Compound	Symmetry	Case	Method	Remark	Result	experiment
CePd2As2	P4/nmm, No. 129	-	DFT (PBE)	-	mass density 8.53 g/cm^3; energy relative to the most stable decomposition products 9 meV atom⁻¹; cohesion energy 4.39 eV atom⁻¹; N(EF) 1.30 per eV per atom	-
Rb3Er(PO4)2	P-3m1	-	HSE06 hybrid DFT	4f levels left out	calculated min. direct gap 6.86 eV	-
Li3Mn2(PO4)3	Pna21	-	r²SCAN+U	-	ΔHf -2.44 eV atom⁻¹	-
Rb2MgSiS4	F222, No. 22	-	r²SCAN+rVV10	-	net spin moment 0.00 μ_B/atom	-
Ba5(O2)4(OH)2	P1	-	r2SCAN meta-GGA	-	calculated energy band gap 2.89 eV	-
Ba5CdPb3	P63/mcm, No. 193	-	r2SCAN meta-GGA	-	calculated energy band gap 0.00 eV	-
ReMnAl4	P4/mmm, No. 123	-	r2SCAN meta-GGA	-	ΔHf -0.25 eV atom⁻¹	-
TaI4Br	C2/m, No. 12	-	optB86b-vdW	-	net spin moment 0.00 μ_B/atom	-
TlBaLaCuO5	C2, No. 5	-	r2SCAN meta-GGA	-	calculated min. direct gap 1.00 eV	-
YCuTe2	R3m, No. 160	-	r2SCAN meta-GGA	-	net spin moment 0.00 μ_B/atom	-
hexagonal WO3	P6/mmm	-	DFT (PBE)	-	net spin moment 0.00 μ_B/atom	-
K2AgTeI	R-3m, No. 166	-	r²SCAN+rVV10	-	ΔHf -1.11 eV atom⁻¹	-
inverse spinel Cd2SnO4	Imma, No. 74	-	DD-r²SCANH with spin-orbit coupling	-	calculated energy band gap 2.67 eV	-
Li2SrTiO4	Ama2, No. 40	-	HSE06 hybrid DFT	-	calculated min. direct gap 6.39 eV	-
GdBiSc2O6	Pmn21, No. 31	-	r²SCAN, Reuss's bound at 300 K	-	r2SCAN-calculated K_Reuss at 300 K 155.7 GPa	-
Ac2MgS4	Pnma	-	HSE06 hybrid DFT	-	net spin moment 0.00 μ_B/atom	-
Ag2GeS3	Cmc21	-	DFT (PBE)	-	cell volume per atom 23.0 Å³ per atom	volume 22.06 Å³/atom (diffraction)
Mg5CdS6	P31m	-	r2SCAN meta-GGA	-	r2SCAN electronic dielectric constant 3.99	-
YPt2Al	P63/mmc, No. 194	compare: mixture	DFT-LDA	-	LDA equilibrium volume 17.81 Å³ per atom; E_f (LDA) -1.201 eV atom⁻¹	-
CsScBr4	I41/a, No. 88	-	DFT (PBE)	-	ΔHf -1.76 eV atom⁻¹	-
BaAgSn	P63/mmc	-	r2SCAN meta-GGA	-	mass density 6.12 g/cm^3; energy relative to the most stable decomposition products 37 meV atom⁻¹; cohesion energy 3.25 eV atom⁻¹; N(EF) 1.01 per eV per atom	-
AgCuF3	I4/mcm	-	r2SCAN meta-GGA	-	ΔHf -1.55 eV atom⁻¹	-
LiAlSiS4	I-4, No. 82	-	r²SCAN+rVV10	-	mass density 2.16 g/cm^3; energy relative to the most stable decomposition products 2 meV atom⁻¹; cohesion energy 4.37 eV atom⁻¹	-
BaSrAl4O8	Imm2	-	r2SCAN meta-GGA	-	net spin moment 0.00 μ_B/atom	-
MnCu2Zn	Fm-3m, No. 225	-	r2SCAN meta-GGA	-	largest atom-resolved magnetic moment 3.84 μB; magnetization 0.90 T; abs((N_↑ − N_↓)/(N_↑ + N_↓)) at EF 30 %; energy of the lowest non-ferromagnetic order relative to the ferromagnetic state 72 meV per magnetic atom	-
V5As3	Pnma, No. 62	spin-restricted	r²SCAN+rVV10	-	modulus of rigidity 57.1 GPa; elastic modulus 154 GPa	-
MgCo3B2	P6/mmm	-	r2SCAN meta-GGA	-	mass density 6.22 g/cm^3; energy relative to the most stable decomposition products 16 meV atom⁻¹; cohesion energy 4.89 eV atom⁻¹; N(EF) 0.26 per eV per atom	-
CsNO3	P63mc, No. 186	-	r²SCAN+rVV10	-	ΔHf -1.11 eV atom⁻¹	CsNO3 (P31): formation enthalpy -118.11 kcal/mol (298 K)
MgSiO3	Pna21, No. 33	-	r²SCAN0	-	net spin moment 0.00 μ_B/atom	-
Rb2MnBr5	P4/mmm, No. 123	-	r²SCAN+U+rVV10	-	mass density 3.78 g/cm^3; energy relative to the most stable decomposition products 43 meV atom⁻¹; N(EF) 0.17 per eV per atom	-
Rb2FeCl6	I4/mmm, No. 139	-	DFT (PBE)	-	largest atom-resolved magnetic moment 3.22 μB; magnetization 0.18 T	-
LuS2	P21/c, No. 14	-	DFT (PBE)	-	cell volume per atom 19.2 Å³ per atom	-